{"formula": "Au₄Ag", "sg": "#12", "case": "uniaxial strain ∥ [010]: +1%", "xc": "PBEsol", "average DOS within approximately ±0.2 eV of the Fermi level [states/eV per atom]": 0.271, "energy difference ΔE with respect to the unstrained lattice [meV/atom]": 0.284, "stress along the uniaxial loading direction (positive for tension) [GPa]": 0.563}
{"formula": "Ga₄N₃As", "sg": "#156", "xc": "LDA", "remark": "doubtful", "average DOS within approximately ±0.2 eV of the Fermi level [states/eV per atom]": 0.106}
{"formula": "NbAg", "sg": "#221", "xc": "PBE+rVV10L", "average DOS within approximately ±0.2 eV of the Fermi level [states/eV per atom]": 0.855, "Fermi-surface average of vF [10⁵ m/s]": 3.549, "energy difference ΔE with respect to the Cmmm phase [meV/atom]": 280.2}
{"formula": "TiSnS₃Te", "sg": "#156", "case": "(0001)-plane biaxial strain: +1%, cell clamped out of plane", "xc": "LAK", "remark": "doubtful", "average DOS within approximately ±0.2 eV of the Fermi level [states/eV per atom]": 0.127}
{"formula": "LiCu", "sg": "R-3m", "case": "on the lattice of LiZn", "xc": "PBEsol", "average DOS within approximately ±0.2 eV of the Fermi level [states/eV per atom]": 0.357}
{"formula": "TiTaSiGe", "sg": "Pmm2", "case": "+1% uniaxial strain along [010]", "xc": "PBEsol", "average DOS within approximately ±0.2 eV of the Fermi level [states/eV per atom]": 0.495, "energy difference ΔE with respect to the unstrained lattice [meV/atom]": 0.083, "stress along the uniaxial loading direction (positive for tension) [GPa]": 0.388}
{"formula": "Mn2AlSb", "sg": "P21", "case": "+1% uniaxial strain along [001]", "xc": "PBEsol", "average DOS within approximately ±0.2 eV of the Fermi level [states/eV per atom]": 0.536, "spin polarization near the Fermi level [%]": -37.25, "highest spin magnetic moment among all atomic sites [μB]": 2.446}
{"formula": "Pt₅HgP", "sg": "#123", "case": "under biaxial strain of +2.4% in the (001) plane", "xc": "PBE", "average DOS within approximately ±0.2 eV of the Fermi level [states/eV per atom]": 0.599, "energy difference ΔE with respect to the unstrained lattice [meV/atom]": 17.27, "average in-plane stress (tensile positive) [GPa]": 6.382}
{"formula": "Ti4CrAlN2", "sg": "P-6m2", "case": "+0.5% uniaxial strain along [0001]", "xc": "PBEsol", "average DOS within approximately ±0.2 eV of the Fermi level [states/eV per atom]": 0.696, "spin polarization near the Fermi level [%]": -5.04, "highest spin magnetic moment among all atomic sites [μB]": 2.145, "energy difference ΔE with respect to the unstrained lattice [meV/atom]": 0.258, "stress along the uniaxial loading direction (positive for tension) [GPa]": 1.405}
{"formula": "Mn₄H₅", "sg": "#111", "xc": "TPSS", "average DOS within approximately ±0.2 eV of the Fermi level [states/eV per atom]": 0.356, "spin polarization near the Fermi level [%]": -33.80, "highest spin magnetic moment among all atomic sites [μB]": 3.129}
{"formula": "AgNiSn2", "sg": "P-3m1", "xc": "PBE", "average DOS within approximately ±0.2 eV of the Fermi level [states/eV per atom]": 0.447, "Fermi-surface average of vF [10⁵ m/s]": 7.532}
{"formula": "WMo", "sg": "#25", "case": "+2.4% uniaxial deformation along [010], cell otherwise fixed", "xc": "rev-vdW-DF2", "average DOS within approximately ±0.2 eV of the Fermi level [states/eV per atom]": 0.545}
{"formula": "PtSTe", "sg": "#156", "xc": "LDA (VWN)", "average DOS within approximately ±0.2 eV of the Fermi level [states/eV per atom]": 0.267}
{"formula": "La₂PtAuAl₆", "sg": "#8", "xc": "r2SCAN", "remark": "doubtful", "average DOS within approximately ±0.2 eV of the Fermi level [states/eV per atom]": 0.344}
{"formula": "TaNbC₂", "sg": "#12", "case": "uniaxial strain ∥ [001]: +1.6%", "xc": "r2SCAN", "average DOS within approximately ±0.2 eV of the Fermi level [states/eV per atom]": 0.334, "energy difference ΔE with respect to the unstrained lattice [meV/atom]": 4.065, "stress along the uniaxial loading direction (positive for tension) [GPa]": 7.339}
{"formula": "YBr", "sg": "P-3m1", "xc": "r²SCAN+D3(BJ)", "average DOS within approximately ±0.2 eV of the Fermi level [states/eV per atom]": 1.379, "Fermi-surface average of vF [10⁵ m/s]": 2.018}
{"formula": "CrMoO₆", "sg": "#38", "xc": "PBE", "average DOS within approximately ±0.2 eV of the Fermi level [states/eV per atom]": 0.140}
{"formula": "ThCr₂Si₂", "sg": "#139", "case": "under biaxial strain of +3% in the (001) plane", "xc": "PBEsol", "average DOS within approximately ±0.2 eV of the Fermi level [states/eV per atom]": 0.604, "highest spin magnetic moment among all atomic sites [μB]": 2.208, "energy difference ΔE with respect to the unstrained lattice [meV/atom]": 15.82, "average in-plane stress (tensile positive) [GPa]": 5.593, "experimental value": "ThCr2Si2 (I4/mmm): ordered moment 1.2 μB (for Cr, give or take 0.15, at 1.5 K, by neutron diffraction, on a powder)"}
{"formula": "SnGe₇", "sg": "#160", "xc": "PBEsol", "average DOS within approximately ±0.2 eV of the Fermi level [states/eV per atom]": 0.054}
{"formula": "PtNiSi₂", "sg": "#31", "case": "uniaxial strain ∥ [010]: +3%", "xc": "PBE", "average DOS within approximately ±0.2 eV of the Fermi level [states/eV per atom]": 0.286}
{"formula": "1T-TiTe2", "sg": "P-3m1", "case": "at 1 GPa", "xc": "optB88-vdW", "average DOS within approximately ±0.2 eV of the Fermi level [states/eV per atom]": 0.461, "Fermi-surface average of vF [10⁵ m/s]": 4.645}
{"formula": "Zr2Ti2NbN5", "sg": "Immm", "xc": "LAK", "average DOS within approximately ±0.2 eV of the Fermi level [states/eV per atom]": 0.416}
{"formula": "AuAlTe₂", "sg": "#156", "xc": "LDA", "average DOS within approximately ±0.2 eV of the Fermi level [states/eV per atom]": 0.271, "Fermi-surface average of vF [10⁵ m/s]": 3.349}
{"formula": "BiSbS₃", "sg": "#71", "xc": "r2SCAN", "average DOS within approximately ±0.2 eV of the Fermi level [states/eV per atom]": 0.257}